Computed values

Formula	Space group	lab value	Method	Remark	Result
cubic yttrium oxide	-	shear modulus 67 GPa, Young's modulus 170 GPa (ceramic), Poisson's ratio 0.3, C11 224 GPa (cubic), C12 101 GPa (cubic, single crystal, 298 K)	optB86b-vdW	-	orientation-averaged shear modulus G 65.0 GPa; isotropic modulus of elasticity E 170 GPa; isotropic Poisson ratio ν 0.306; C11 215 GPa; C12 111 GPa; C13 111 GPa
uranium diarsenide (UAs2)	P4/nmm, no. 129	volume 21.15 Å³/atom (diffraction)	B3LYP	-	average volume per atom 23.8 Å3/atom
perovskite potassium cobalt fluoride	Pm-3m, no. 221	a = 4.069 Å (perovskite)	r2SCAN0	-	lattice parameter a 4.042 angstrom
neodymium hexaboride (NdB6)	Pm-3m, no. 221	volume 10.05 Å³/atom (diffraction)	vdW-DF2	-	average volume per atom 10.3 Å3/atom
Fe2BP3O12	P63/m, no. 176	-	HSEsol	-	enthalpy of formation -2.29 eV per atom
Hg7InS6Cl5	P-1	-	B3LYP	it relaxed far from the starting structure	lattice parameter a 7.823 angstrom; b 11.360 angstrom; unit-cell parameter c 14.460 angstrom; angle between the b and c axes 111.17 deg; lattice angle β 107.61 deg; γ 89.97 deg
barium manganese fluoride (BaMnF4)	Cmc21, no. 36	-	vdW-DF3-opt2, Reuss's bound, as under hydrostatic pressure	-	bulk modulus B0 51 GPa
zinc-blende silver iodide	-	band gap 2.85 eV (γ)	HSE06	-	computed Eg^dir 2.51 eV
C15 V2Ta	-	a = 7.16 Å (MgCu2 type, neutron diffraction)	PBE+D3	-	lattice parameter a 7.045 angstrom
EuKSiS4	P21, no. 4	-	RPBE	-	net magnetization 0.86 μ_B/atom
rock-salt tin telluride	Fm-3m, no. 225	shear modulus 20.8 GPa (isotropic average of measured elastic constants), Young's modulus 51.2 GPa (ultrasonic pulse echo), Poisson's ratio 0.3 (ultrasonic pulse echo), C11 112.5 GPa (298 K), C12 2.1 GPa (cubic, 293 K)	AM05	-	orientation-averaged shear modulus G 30.5 GPa; isotropic modulus of elasticity E 74.6 GPa; isotropic Poisson ratio ν 0.224; C11 132 GPa; C12 1.3 GPa; C13 1.3 GPa
Cs2CdSn3Se8	P212121	volume 33.44 Å³/atom (293 K, diffraction)	PBE	-	average volume per atom 37.9 Å3/atom